Zr3IrCoNiAl3 (P-6) by r2SCAN meta-GGA → phonon-limited in-plane resistivity ρ_ab at 300 K 123.5 μΩ cm, ρ_c (phonon-limited, 300 K) 15.89 μΩ cm, electron-phonon coupling constant λ 0.349, electron mean free path λ (300 K) 5.016 nm
Rb2MnSnS4 (No. 121) by GGA-PBEsol → m_h* (harmonic average over directions) 1.514 m₀, G_H 14.03 GPa, Young's modulus (Voigt–Reuss–Hill average) 35.52 GPa, largest normal-mode wavenumber at the simulation cell's Brillouin-zone center 350.1 cm-1, largest atomic spin magnetic moment 4.188 Bohr magnetons, Voigt-Reuss-Hill Poisson ratio ν_VRH 0.266
Mg3Hg2ZnSe6 (P3m1) by GGA-PBEsol → lowest zone-centre optic mode frequency (negative when imaginary) 18.76 cm-1
zinc blende GaP (No. 216) by MGGAC → computed energy gap 2.25 eV; vs experiment: band gap 2.26 eV (zinc blende, indirect)
GaBP2 (No. 156) by SOGGA11 → volume 15.6 Å3/atom
TiCu2 (No. 191) by rSCAN → volume 13.0 Å3/atom
Ag2GeSSe2 (Imm2) by GGA-PBEsol → E_form -0.15 eV per atom
LaYO3 (No. 164) by LDA (VWN) → computed energy gap 3.86 eV
wurtzite GaN, biaxially strained by +1% in the (11-20) plane by GGA-PBEsol → volume 11.5 Å3/atom; vs experiment: unstrained GaN (P63mc): volume 11.52 Å³/atom (diffraction)
SiO2 (No. 9), biaxially strained by -0.8% in the (010) plane by MACE-MPA-0 (machine-learned potential) → strain energy 0.496 meV/atom, avg. in-plane stress (+ = tension) -0.628 GPa
CaIrCuSi2 (No. 119) by SCAN → electronic density of states near the Fermi level (within about 0.2 eV) 0.386 states/eV per atom
ordered Ga0.5Al0.5N (No. 129), at a pressure of 2 GPa by r2SCAN meta-GGA → volume change -0.751 %
BaLaAu4 (No. 65) by r²SCAN+D3(BJ)-ATM → volume 26.1 Å3/atom
HgTl2PbBr4 (No. 12), biaxially strained by -1.5% in the (010) plane by GGA-PBEsol → strain energy 1.134 meV/atom, avg. in-plane stress (+ = tension) -0.376 GPa
LiTlGeF6 (P312) by DFT-LDA → volume 14.4 Å3/atom
WSnO4 (No. 65) by AM05 (remark: doubtful: it includes the strain energy of another functional's geometry) → E_form -1.60 eV per atom; vs experiment: WSnO4 (phase not stated): formation enthalpy -1163 kJ/mol, or -2.009 eV/atom (298 K)
CdSnSe2 (P4/mmm) by PET-OMat-S (machine-learned potential) → lowest zone-centre optic mode frequency (negative when imaginary) 17.71 cm-1
ZrTaRu (I4mm) by SOGGA → E_form -0.35 eV per atom
Pb3CdSe2Te2 (No. 160) by r2SCAN meta-GGA → m_h* (harmonic average over directions) 0.524 m₀
ordered Hf0.5Ti0.5MoN2 (No. 10) by GGA-PBEsol → lowest zone-centre optic mode frequency (negative when imaginary) 131.6 cm-1
Zr2BTe (No. 166) by PET-OMat-S (machine-learned potential) (remark: without LO-TO splitting) → highest phonon wavenumber at q = 0 (without LO–TO splitting) 493 cm-1
Ba4CoCuAg2N2 (No. 139) by r2SCAN meta-GGA → E_form -0.32 eV per atom
In2Ga3BSb6 (No. 25) by GGA-PBEsol → electronic density of states near the Fermi level (within about 0.4 eV) 0.101 states/eV per atom
CdAl2Te4 (P-42m), on the lattice of ZnAl2Te4 by DFT-LDA → computed energy gap 1.26 eV
IrAl3 (P-3m1) by revTPSS → electronic density of states near the Fermi level (within about 0.2 eV) 0.410 states/eV per atom
ordered In0.2Ga0.2Al0.6P (No. 160) by PET-MAD-S 1.6 (machine-learned potential) → C44 38.31 GPa, Voigt-Reuss-Hill Poisson ratio ν_VRH 0.260, Vickers hardness (empirical model) 6.563 GPa, polycrystalline longitudinal elastic wave velocity v_l 6.422 km/s, aggregate shear-wave velocity V_S 3.655 km/s, Debye temperature from elastic constants 435.3 K
ScTaAg8 (No. 83) by OFR2 → computed energy gap 0.00 eV
CrIr5 (Cmmm) by GGA-PBEsol (remark: doubtful: two programs disagree under PBEsol) → net magnetic moment μ 0.13 μ_B/atom
HgAlInSe4 (No. 82) by PET-OMAD-S (machine-learned potential) → Debye temperature from elastic constants 188.1 K
In3BN2P2 (No. 115) by OFR2 → E_form -0.06 eV per atom
Ti2GaP (R-3m) by GGA-PBEsol → lowest zone-centre optic mode frequency (negative when imaginary) 157.6 cm-1
Mn3Pt (No. 221), under biaxial strain of +3% in the (110) plane, other dimensions fixed by WC → electronic density of states near the Fermi level (within about 0.2 eV) 1.257 states/eV per atom, avg. Fermi velocity v_F 3.382 10⁵ m/s, spin polarization P close to the Fermi level 15.72 %, largest atomic spin magnetic moment 0.763 Bohr magnetons; vs experiment: Mn3Pt (Pm-3m): ordered moment 3 μB (for Mn, give or take 0.3, at 77 K, by neutron diffraction, on a powder)